Simulation summary

Task: estimate the RPBE+D3 result for orthorhombic diantimony triselenide [Pnma].
Answer: calculated smallest valence-to-conduction band gap at the same k-point 0.886 eV
Experimentally, it has a smallest direct gap of 1.17 eV (orthorhombic, 298 K).

Q: What does GLLB-SC give for a sheet of Sn3Se2S4 [P-1] (1 layer)?
A: The calculated smallest valence-to-conduction band gap at the same k-point is 2.671 eV.

Task: estimate the DFT (PBE) result for a (110)-cut slab of cadmium(II) selenide (t ≈ 13 Å, outermost Se atoms replaced with Te).
Answer: calculated smallest valence-to-conduction band gap at the same k-point 0.893 eV

Q: What does HSE06@PBE give for a (110)-oriented rutile germanium(IV) oxide surface (12.7 Å thick film)?
A: The calculated smallest valence-to-conduction band gap at the same k-point is 2.948 eV.
In the lab, bulk GeO2 (rutile, P42/mnm) shows a band gap of 4.68 eV.

Task: estimate the PBEsol+D3(BJ) result for orthorhombic Cd₂ZnS₂Se [Imm2].
Answer: calculated smallest valence-to-conduction band gap at the same k-point 1.015 eV

Task: estimate the DFT (PBEsol) result for HfTiO4 [P21].
Answer: calculated smallest valence-to-conduction band gap at the same k-point 2.800 eV

Task: estimate the DFT (LDA) result for In2Ga4Se3S3 [Cm].
Answer: calculated smallest valence-to-conduction band gap at the same k-point 0.778 eV

Task: estimate the DFT (PBEsol) result for orthorhombic SrSbBr [Fdd2] (remark: doubtful: the gap is so narrow that the bands may be crossed or inverted).
Answer: calculated smallest valence-to-conduction band gap at the same k-point 0.089 eV

Q: What does HSE06@PBE give for a 2D slab of rhombohedral PbHgTe₂ [R3m] (number of layers: 1)?
A: The calculated smallest valence-to-conduction band gap at the same k-point is 1.109 eV.

Task: estimate the HSE06@PBE result for a 2D slab of rhombohedral Ga₂TeSe [R3m] (4-layer stack).
Answer: calculated smallest valence-to-conduction band gap at the same k-point 1.023 eV
Measurements on GaTe0.5Se0.5 (alloy, monoclinic, C2/m) find a band gap of 1.8 eV (nanostructure, photoluminescence).

Task: estimate the DFT (PBE) result for a (110)-oriented zinc-blende magnesium selenide surface (6.3 Å thick film).
Answer: calculated smallest valence-to-conduction band gap at the same k-point 2.740 eV
As measured, bulk MgSe (zinc blende, F-43m) has a band gap of 4.05 eV (300 K).

Task: estimate the PBE+D3(BJ) result for a 2D slab of rhombohedral InGaS₂ [R3m] (4-layer stack).
Answer: calculated smallest valence-to-conduction band gap at the same k-point 0.801 eV